Calculated properties

compound; symmetry; observed; theory; remark; calculated band gap [eV]
CdZn3Te4; P-43m; -; HSEsol; -; 1.96
hexagonal As3Mo2S3SeSi3; P-6, #174; -; HSE06 hybrid DFT; -; 1.38
rhombohedral AgCu3O2; R-3m, #166; -; r²SCAN+U; -; 0.98
trigonal BiGeInSnTe6; P-3, #147; -; HSE06 hybrid DFT; -; 1.10
tetragonal MnO4Pt; I41md, #109; -; HSE06 hybrid DFT; -; 1.33
tetragonal BiNSe2Th; P4/nmm, #129; -; HSE06 hybrid DFT; -; 0.90
tetragonal GaN4PZn2; I-42m, #121; -; HSE06 hybrid DFT; -; 3.27
trigonal Ge2O6Sn; P-31m, #162; -; HSE06 hybrid DFT; -; 3.54
orthorhombic Cs2O3Pb; Cmcm, #63; -; HSE06+D3; -; 3.08
rhombohedral Nb3O6Ti; R-3, #148; -; HSE06 hybrid DFT; -; 1.39
rock salt CaTe; Fm-3m, #225; optical gap 4.1 eV; HSE06 hybrid DFT; -; 2.33
rhombohedral O25P6Si2Sn3; R-3, #148; -; r2SCAN meta-GGA; -; 5.01
cubic ordered BeTe0.75Se0.25; P-43m, #215; -; r2SCAN meta-GGA; -; 2.37
hexagonal GdO19Ta7; P-6c2, #188; -; HSE06 hybrid DFT; -; 4.80
rhombohedral NdO3Sm; R-3, #148; -; HSE06+D3; 4f levels left out; 5.35
Ga8Te7Se5; Pm; -; DD-r²SCANH with spin-orbit coupling; -; 1.88
orthorhombic NaSTl; Pnma, #62; -; G0W0 with spin-orbit coupling; -; 1.50
orthorhombic ordered FeSe1.5S0.5; Pmn21, #31; -; HSE06 hybrid DFT; -; 1.67
rhombohedral CaNa4P14; R-3, #148; -; HSE06 hybrid DFT; -; 2.49
rhombohedral InNaSe2; R-3m, #166; -; HSE06 hybrid DFT; -; 1.84
orthorhombic F2HKMg; Pmma, #51; -; HSE06 hybrid DFT; -; 6.16
SrCdSn2O6; R-3; -; HSE06 hybrid DFT; -; 3.31
orthorhombic Br5CaLi; Pnma, #62; -; r2SCAN meta-GGA; -; 1.95
Tl2PdAs4Se6S2; P-1; -; HSE06 hybrid DFT; -; 1.49
Na4GaAlTa2O10; Cc; -; HSE06 hybrid DFT; -; 4.28
orthorhombic Al2BeGeN4; Pmn21, #31; -; r2SCAN meta-GGA; -; 4.41
Sr2AgInAsPH2; Pmna; -; HSE06 hybrid DFT; -; 1.75
rhombohedral CrCu3S3; R-3, #148; -; HSE06 hybrid DFT; -; 1.12
6R-S2Ta; R3m, #160; -; r²SCAN+rVV10; -; 0.00
triclinic As4PdSe8Tl2; P-1, #2; -; HSE06 hybrid DFT; -; 1.08
orthorhombic CaGa2N2; Pnnm, #58; -; r2SCAN meta-GGA; -; 1.06
delafossite CoCuO2; R-3m, #166; -; r2SCAN meta-GGA; -; 1.05